zinc-blende CuBr
functional: PBE+U
conduction-band effective mass: 0.23 m₀
lab value: electron mass 0.21 m_e (zinc blende)

Pb₂TiRuO₆ [Pmm2]
functional: GGA-PBE
atomic volume: 13 Å³ per atom

wurtzstannite Cu₂MnGeS₄, sheared by +1.5% between the [001] and [100] axes
functional: GGA-PBE
total magnetic moment per atom: 0.6 μB/atom

ordered Cs₀.₅Rb₀.₅CdF₃ [Fm3̄m], +1% uniaxial strain parallel to [111]
functional: GGA-PBE
energy relative to the unstrained structure: 0.222 meV atom⁻¹
tension-positive uniaxial stress: 0.503 GPa

PtSn4 [Ccce]
functional: r²SCAN
maximum first-shell bond length around platinum: 2.816 Å

Si₂CGe [Cm], (001) plane strained biaxially by -1.5%
functional: rVV10
atomic volume: 18 Å³ per atom

TlCl [Cmcm]
functional: LDA+SOC
atomic volume: 27 Å³ per atom
lab value: TlCl (Pm-3m): volume 29.68 Å³/atom (diffraction)

Fe₂Pt₂PdNi [Cm], +3.6% uniaxial strain parallel to [100]
functional: LDA
a-axis lattice constant: 8.455 Å
cell length b: 3.695 Å
lattice parameter c: 5.222 Å
D_calc: 14.23 g/cm^3
average nearest-neighbour interatomic distance: 2.592 Å
distance from platinum to the closest atom in its first coordination shell: 2.586 Å

ordered Ge₀.₂₅Si₀.₇₅ [P3m1]
functional: GFN1-xTB (tight binding)
conduction-band effective mass: 0.30 m₀

ordered LiTa₀.₅Nb₀.₅S₃ [R3], (0001) plane strained biaxially by -1%
functional: HSE06@PBE
calculated Eg^dir: 1.785 eV

LiTiCo₆C₂ [P4/mmm]
functional: GGA-PBE
remark: doubtful: it includes the strain energy of another functional's geometry
heat of formation: -0.1 eV/atom

YAl₂BN₄ [Cm], at 6 gigapascals
functional: GGA-PBEsol
atomic volume: 9 Å³ per atom

orthorhombic tridymite (SiO₂) [C222₁], -4.5% uniaxial strain parallel to [010]
functional: GGA-PBE
remark: doubtful
orientationally averaged effective hole mass (harmonic average): 2.056 m₀

CsRbFCl [P4mm], +1% uniaxial strain along [110]
functional: LDA
calculated Eg^dir: 4.475 eV

ordered Hf₀.₅Zr₀.₂₅Ti₀.₂₅O₂ [C222]
functional: r²SCAN
calculated Eg^dir: 3.368 eV

Co₂AlNi [Pmmm]
functional: EAM (force field)
B0: 108 GPa

Y₃TaO₇ [C222₁]
functional: GGA-PBEsol
calculated Eg^dir: 3.752 eV

Ti₂TaWN₄ [P3m1], (0001) plane strained biaxially by +3%
functional: SCAN
calculated bandgap energy: 0.0 eV

cubic RbPbI₃
functional: GW (G0W0 from PBE)
calculated Eg^dir: 2.189 eV

V₂CrTa₃C₆ [C2/m], (100) plane strained biaxially by +2.4%
functional: GGA-PBEsol
atomic volume: 10 Å³ per atom

Ga₃AlNSb₃ [P3m1]
functional: SevenNet-l3i5 (machine-learned potential)
heat of formation: 0.1 eV/atom

ZrFe6Si6 [Cmmm], +2.25% uniaxial strain along [1-100], other dimensions held
functional: PET-OMat-S (machine-learned potential)
energy relative to the unstrained structure: 5.168 meV atom⁻¹
tension-positive uniaxial stress: 5.818 GPa

HgBe₇Te₈ [Pm]
functional: SevenNet-0 (machine-learned potential)
atomic volume: 24 Å³ per atom

CaB2SnO6 [R-3], at 16 GPa
functional: GGA-PBE
relative volume variation: -10.69 %